Simulation summary

Q: What does rSCAN give for CoV2RuO6 (space group R3, No. 146) (+2% biaxial strain in the (0001) plane, other dimensions held) (remark: doubtful)?
A: The magnetization M is 0.5 μ_B/atom.

When Fe3Si (D0_3 (AlFe3 type), Fm-3m) is measured, the saturation moment per atom is 1.21 μB (6.5 K).
Q: What does r2SCAN meta-GGA give for Fe3Si (triiron silicide) (space group Pm-3m, No. 221)?
A: The magnetization M is 1.9 μ_B/atom.

Task: estimate the DFT (PBEsol) result for FeCoNi2 (space group Pmm2, No. 25) (-3% biaxial strain in the (001) plane, other dimensions held).
Answer: magnetization M 1.4 μ_B/atom

Task: estimate the PBE+U result for La3FeSnO8 (space group Cmcm, No. 63).
Answer: magnetization M 0.4 μ_B/atom

Task: estimate the LAK result for α-chromic oxide (-0.5% biaxial strain in the (0001) plane).
Answer: magnetization M 0.0 μ_B/atom

Task: estimate the DFT (PBE) result for CrAl9Sn3Si5 (space group P-62m, No. 189).
Answer: magnetization M 0.0 μ_B/atom

Task: estimate the DFT (PBE) result for Mn6CuAl (space group P4/mmm, No. 123) (on the lattice of Ni6CuAl) (remark: doubtful).
Answer: magnetization M 0.7 μ_B/atom

Q: What does TPSS give for L11 NiCu (+2% biaxial strain in the (0001) plane) (remark: doubtful)?
A: The magnetization M is 0.1 μ_B/atom.

Measurements on CdVO3 (Pnma) find a net moment of 0.2 μB/atom (roughly, at 2 K, by SQUID magnetometry, on a polycrystal).
Task: estimate the DFT (PBE) result for CdVO3 (space group P4mm, No. 99).
Answer: magnetization M 0.1 μ_B/atom

Q: What does DFT (PBE) give for double perovskite Ba2CaIrO6 (remark: not the ground state)?
A: The magnetization M is 0.3 μ_B/atom.

Task: estimate the PBE+U result for Cs2CuCrO4 (space group Cmc2_1, No. 36).
Answer: magnetization M 0.1 μ_B/atom

Task: estimate the DFT (PBE) result for MnFeNi6 (space group P4/mmm, No. 123) (+0.5% biaxial strain in the (001) plane).
Answer: magnetization M 1.2 μ_B/atom

Q: What does PBE+U give for Eu3Ni2In7 (space group Cmmm, No. 65)?
A: The magnetization M is 1.8 μ_B/atom.

Task: estimate the DFT (PBEsol) result for Ru2CoSn (space group P4/mmm, No. 123).
Answer: magnetization M 0.7 μ_B/atom

Q: What does DFT (PBEsol) give for Fe5PtNi4 (space group P4/mmm, No. 123)?
A: The magnetization M is 1.6 μ_B/atom.

Q: What does DFT (PBE) give for LaCrO2S (space group P4/mmm, No. 123) (on the lattice of LaTiO2S)?
A: The magnetization M is 0.6 μ_B/atom.